First-principles data

- cubic HfTa3Ir4Sn4 (P-43m): DFT-r2SCAN ΔEf -0.7 eV per atom
- orthorhombic Ti3MoC3 (Cmcm): DFT-r2SCAN ΔEf -0.8 eV per atom
- orthorhombic PbVO3 (Imma): r2SCAN+U ΔEf -2.1 eV per atom
- tetragonal CoNi8 (I4/mmm): DFT-r2SCAN ΔEf 0.0 eV per atom
- orthorhombic Be2BO2(BO3) (Ima2): DFT-r2SCAN ΔEf -2.8 eV per atom
- triclinic Tl2ReTcS4 (P1): r2SCAN+rVV10 ΔEf -0.6 eV per atom
- monoclinic CdGaF5 (C2/c): DFT-r2SCAN ΔEf -2.7 eV per atom
- trigonal K3BaCoHf4O12 (P3m1): r2SCAN+rVV10 ΔEf -3.0 eV per atom
- triclinic NiCoO3 (P-1): r2SCAN+U ΔEf -1.0 eV per atom
- trigonal Lu3BiSb2 (P-3m1): DFT-r2SCAN ΔEf -1.1 eV per atom
- hexagonal Zr6Bi2P (P-62m): DFT-r2SCAN ΔEf -0.7 eV per atom
- tetragonal V2O5 (P4_2/m): r2SCAN+U ΔEf -2.2 eV per atom; vs experiment: V2O5 (Pmmn): formation enthalpy = -1551 kJ/mol (powder, 298 K, standard enthalpy quoted from the CRC Handbook)
- hexagonal PbI2 (P6_3/mmc): HSE06+D3 ΔEf -0.6 eV per atom; vs experiment: PbI2 (P-3m1): formation enthalpy = -175.5 kJ/mol (standard enthalpy quoted from a thermochemical table)
- hexagonal Hf2GaC (P6_3/mmc): DFT-r2SCAN ΔEf -0.8 eV per atom
- Li13Mg3Pd5Ge5Te3 (R3m): DFT-PBEsol ΔEf -0.7 eV per atom
- Ti10SiO22 (C2): r2SCANh ΔEf -3.3 eV per atom
- monoclinic Y4Zr3O12 (C2/m): DFT-r2SCAN ΔEf -3.8 eV per atom
- cubic ordered Cd0.25Zn0.75Te (P-43m): DFT-r2SCAN ΔEf -0.6 eV per atom
- tetragonal ZrTiNb3In (P4mm): r2SCAN+rVV10 ΔEf -0.1 eV per atom
- tetragonal Na2BaO (I4/mmm): DFT-r2SCAN ΔEf -1.3 eV per atom
- trigonal CdMnS2 (P3m1): DFT-r2SCAN ΔEf -1.0 eV per atom
- NaLi2Ti4O8 (P-4m2): DFT-r2SCAN ΔEf -2.9 eV per atom
- cubic La3Ag3Bi4 (I-43d): DFT-HSE06 ΔEf -0.8 eV per atom
- orthorhombic CsGaSb4 (Pnma): r2SCAN+rVV10 ΔEf -0.3 eV per atom